Simulation summary

At the r2SCAN meta-GGA level, tetragonal Sn₄PbS₂Te₃ in I4mm shows a ΔE_f of -0.31 eV atom⁻¹.
At the PBE+D3(BJ) level, monoclinic disilver carbonate (remark: doubtful: it includes the strain energy of another functional's geometry) shows a ΔE_f of -0.72 eV atom⁻¹. When Ag2CO3 (P21/m) is measured, the formation enthalpy is -0.8737 eV/atom (298 K).
At the PBE+D3(BJ) level, orthorhombic ordered Si₁.₅Ge₀.₅C in Pmm2 (remark: doubtful: it includes the strain energy of another functional's geometry) shows a ΔE_f of 0.18 eV atom⁻¹.
According to PET-OMAD-S (machine-learned potential), tetragonal In₂PN in P4̄m2 has a ΔE_f of 0.03 eV atom⁻¹.
According to DFT (PBEsol), Si2N2O in Cmc21 (remark: doubtful: it includes the strain energy of another functional's geometry) has a ΔE_f of -1.67 eV atom⁻¹. Experiment gives Si2N2O (Cmc21) a formation enthalpy of -887.5 kJ/mol (sinoite, 298.15 K).
At the WC level, orthorhombic ordered PdGe₀.₅Si₀.₅ in Pmm2 (remark: doubtful: it includes the strain energy of another functional's geometry) shows a ΔE_f of -0.32 eV atom⁻¹.
According to DFT (PBE), triclinic Ge₂BiSbTe₅ in P1 (P1 atomic arrangement with 33% mixed pairs) has a ΔE_f of -0.10 eV atom⁻¹.
According to r2SCAN meta-GGA, ReO3-type molybdic anhydride in Pm3̄m has a ΔE_f of -2.01 eV atom⁻¹. Measurements on MoO3 (Pnma) find a formation enthalpy of -745.3 kJ/mol (298 K, Kubaschewski thermochemical tables).
At the DFT-LDA level, Fe2CoNi in P4/mmm shows a ΔE_f of 0.07 eV atom⁻¹.
At the DFT (PBE) level, rhombohedral Cu₃NaO₂ in R3̄m shows a ΔE_f of -0.60 eV atom⁻¹.
At the PET-MAD-S 1.6 (machine-learned potential) level, monoclinic ordered Ge₂.₅Si₀.₅N₄ in Pm shows a ΔE_f of -0.37 eV atom⁻¹.
According to revPBE, tetragonal NbSF₂ in P4/mmm has a ΔE_f of -2.17 eV atom⁻¹.
According to DFT (PBEsol), trigonal AlNbHfC in P3m1 has a ΔE_f of -0.67 eV atom⁻¹.
According to PET-OMat-S (machine-learned potential), trigonal TaAsCl in P3̄m1 (remark: doubtful: it includes the strain energy of another functional's geometry) has a ΔE_f of -0.48 eV atom⁻¹.
According to rev-vdW-DF2, monoclinic ordered Sn₀.₅Ge₀.₅O in Cm has a ΔE_f of -1.26 eV atom⁻¹.
At the DFT (PBE) level, rhombohedral CdIn₄As₄S in R3m shows a ΔE_f of -0.31 eV atom⁻¹.
According to PBE+D3(BJ), tetragonal MoOS in P4/nmm has a ΔE_f of -0.90 eV atom⁻¹.
According to DFT (PBE), Ni3Sn-type AlLa₃ in P6₃/mmc has a ΔE_f of -0.21 eV atom⁻¹.
According to optB88-vdW, tetragonal Ti₂HfBa₃O₉ in P4/mmm (remark: doubtful: it includes the strain energy of another functional's geometry) has a ΔE_f of -3.72 eV atom⁻¹.
At the DFT-LDA level, hexagonal Hf₅Si₃ in P6₃/mcm shows a ΔE_f of -0.81 eV atom⁻¹. In the lab, it shows a formation enthalpy of -559 kJ/mol (298 K).
At the DFT (PBE) level, hexagonal beryllium silicon nitride in P6̄m2 (remark: doubtful) shows a ΔE_f of -0.14 eV atom⁻¹.
At the DFT (PBE) level, WRe2 in Fmmm (remark: doubtful: it includes the strain energy of another functional's geometry) shows a ΔE_f of 0.20 eV atom⁻¹.
According to DFT (PBEsol), orthorhombic platinum digermanide in Pnnm has a ΔE_f of -0.38 eV atom⁻¹.
According to MACE-MPA-0 (machine-learned potential), MnPd2Li in Fm-3m has a ΔE_f of -0.38 eV atom⁻¹.